Computed values

TPSS run on Al2 Ga1 Mg1 Sr1 (Imm2, #44) finished: mean density of states in a window of roughly ±0.2 eV centred on EF = 0.274 states/eV per atom
r2SCAN run on Pd1 Pt1 Sb2 (P-3m1, #164) finished: mean density of states in a window of roughly ±0.2 eV centred on EF = 0.457 states/eV per atom, polarization-averaged intraband plasma energy = 6.287 eV, ħω_p,ab = 6.481 eV, intraband plasma frequency ωp (E ∥ c) = 5.880 eV, direction-averaged ρλ = 10.98 10⁻¹⁶ Ω m², ρλ figure of merit for basal-plane transport = 10.49 10⁻¹⁶ Ω m²
r2SCAN run on AgTaTe3 (Cmcm) finished: mean density of states in a window of roughly ±0.2 eV centred on EF = 0.129 states/eV per atom
r2SCAN+D3(BJ)-ATM run on SrAg2GaSi (I4mm) finished: mean density of states in a window of roughly ±0.2 eV centred on EF = 0.351 states/eV per atom, polarization-averaged intraband plasma energy = 5.517 eV, ħω_p,ab = 4.790 eV, intraband plasma frequency ωp (E ∥ c) = 6.739 eV, direction-averaged ρλ = 14.35 10⁻¹⁶ Ω m², ρλ figure of merit for basal-plane transport = 17.29 10⁻¹⁶ Ω m²
PBEsol run on SnSi2 (Imma), at 1 GPa finished: mean density of states in a window of roughly ±0.2 eV centred on EF = 0.149 states/eV per atom
HSE06 run on Mg2PdNi (P4/mmm) finished: mean density of states in a window of roughly ±0.2 eV centred on EF = 0.250 states/eV per atom
LDA run on Ca1 Mn1 Pt1 Si2 (I-4m2, #119) finished: mean density of states in a window of roughly ±0.2 eV centred on EF = 0.671 states/eV per atom, spin polarization near the Fermi level = -30.78 %, largest on-site spin moment = 0.745 Bohr magnetons
r2SCAN+SOC run on L10 FePt (P4/mmm, #123), pressure: 3 GPa finished: mean density of states in a window of roughly ±0.2 eV centred on EF = 0.605 states/eV per atom, largest on-site spin moment = 3.229 Bohr magnetons, largest absolute orbital contribution to an atom's magnetic moment = 0.058 Bohr magnetons [experiment: FePt (P4/mmm): ordered moment = 2.8 μB (for Fe, by neutron diffraction, on a bulk sample)]
r2SCAN run on Pt1 Rh1 V1 W1 (Pmmm, #47), strained +4.5% in shear between [100] and [001] finished: mean density of states in a window of roughly ±0.2 eV centred on EF = 0.523 states/eV per atom, mean Fermi velocity ⟨vF⟩ = 5.903 10⁵ m/s, strain-induced change in total energy = 16.47 meV atom⁻¹, shear component of the stress tensor = 8.232 GPa
PBEsol run on SnSiGe2 (Fmm2), +3% biaxial strain in the (010) plane finished: mean density of states in a window of roughly ±0.2 eV centred on EF = 0.087 states/eV per atom, strain-induced change in total energy = 13.35 meV atom⁻¹, average in-plane normal stress (+ tensile, − compressive) = 2.719 GPa
revTPSS run on As1 Ir1 La1 (I41md, #109), (100) biaxial strain, ε∥ = +2%, ε⊥ = 0 finished: mean density of states in a window of roughly ±0.2 eV centred on EF = 0.581 states/eV per atom
r2SCAN+SOC run on La6Cu3Ni (Amm2), +1% uniaxial strain along [010] finished: mean density of states in a window of roughly ±0.2 eV centred on EF = 0.963 states/eV per atom